DFT (PBEsol) predicts that SrZrTeO$_{6}$ (No. 149) has an average volume per atom of 15 Å³ per atom.

r2SCAN meta-GGA predicts that Ba$_{2}$Ca$_{2}$SbBiS (No. 107) has an average volume per atom of 36 Å³ per atom.

DFT (PBEsol) gives MgLi$_{2}$SiTe$_{4}$ (No. 121) an average volume per atom of 30 Å³ per atom.

DFT (PBEsol) gives Ti3Pd3GeSi2 (Imm2) an average volume per atom of 17 Å³ per atom.

DFT (PBEsol) gives In$_{4}$P$_{2}$NSb (No. 25) an average volume per atom of 24 Å³ per atom.

r2SCAN meta-GGA predicts that CoPtNiSi3 (Pmm2) (-1.2% uniaxial strain along [100]) has an average volume per atom of 13 Å³ per atom.

DFT (PBEsol) gives Bi$_{2}$Ge$_{2}$O$_{7}$ (No. 227) (uniaxial [001] strain of -1.2%) an average volume per atom of 12 Å³ per atom.

DFT (PBEsol) predicts that MgHfO$_{3}$ (No. 148) has an average volume per atom of 11 Å³ per atom.

DFT-LDA gives In$_{3}$AlP$_{2}$Sb$_{2}$ (No. 115) an average volume per atom of 27 Å³ per atom.

r2SCAN meta-GGA gives SrTaH$_{7}$ (No. 11) (at 3 GPa) an average volume per atom of 9 Å³ per atom.

TM predicts that MgMnAu$_{2}$ (No. 225) has an average volume per atom of 16 Å³ per atom.

r2SCAN+D3(BJ) gives C$_{2}$H$_{6}$Cd (No. 14) an average volume per atom of 10 Å³ per atom. As measured, it has a volume of 11.16 Å³/atom (150 K, diffraction).